Simulation summary

Crystal; Space group; System; Theory; Result; observed
CuBS₂; I-42d; -; PBEsol; "density 4.172 g/cm³; mean distance to the nearest neighbour 2.014 Å; lattice constant a 4.946 Å; lattice constant c 9.011 Å; mean distance from the B site to its 4 nearest neighbours 1.938 Å"; a = 5.044, c = 8.947 Å (powder X-ray diffraction)
Al2SeS; Cm; -; PBE+D3(BJ); "density 2.978 g/cm³; mean distance to the nearest neighbour 2.361 Å; lattice constant a 16.16 Å; lattice constant b 3.644 Å; lattice constant c 11.69 Å; β of the conventional cell 126.7 °"; -
HfGeSi₂O₈; Cmm2; -; PBEsol; "density 6.443 g/cm³; mean distance to the nearest neighbour 1.821 Å; lattice constant a 6.128 Å; lattice constant b 6.322 Å; lattice constant c 5.791 Å; mean distance from the Hf site to its 6 nearest neighbours 2.028 Å"; -
TiNiSi-type LaPtSn; Pnma; -; PBEsol; "density 10.73 g/cm³; mean distance to the nearest neighbour 2.847 Å; lattice constant a 7.498 Å; lattice constant b 4.654 Å; lattice constant c 8.032 Å; mean distance from the La site to its 16 nearest neighbours 3.469 Å"; a = 7.559, b = 4.66, c = 8.05 Å (diffraction, on the paper's own axes)
TiZrSi2; Pmc21; -; PBE; "density 4.927 g/cm³; mean distance to the nearest neighbour 2.549 Å; lattice constant a 3.728 Å; lattice constant b 5.182 Å; lattice constant c 6.813 Å; mean distance from the Ti site to its 7 nearest neighbours 2.715 Å"; -
cubic caesium lead bromide; -; uniaxial strain ∥ [110]: +3%; PBEsol; "density 4.746 g/cm³; mean distance to the nearest neighbour 3.160 Å; shortest distance from Br to its first shell of neighbours 2.929 Å; longest distance from Br to its first shell of neighbours 2.944 Å; mean transverse strain -1.136 %"; unstrained CsPbBr3 (orthorhombic, Pnma): density 4.87 g/cm³ (300 K)
Ta; Fm-3m; -; PBE; "density 15.93 g/cm³; mean distance to the nearest neighbour 2.988 Å; lattice constant a 4.225 Å; mean distance from the Ta site to its 12 nearest neighbours 2.988 Å"; Ta (Im-3m): density 16.6 g/cm³ (bulk)
ordered FeCuIn₀.₅Al₀.₅; P-6m2; -; PBE; "density 7.507 g/cm³; mean distance to the nearest neighbour 2.451 Å; lattice constant a 4.286 Å; lattice constant c 5.293 Å; mean distance from the Fe site to its 14 nearest neighbours 2.785 Å"; -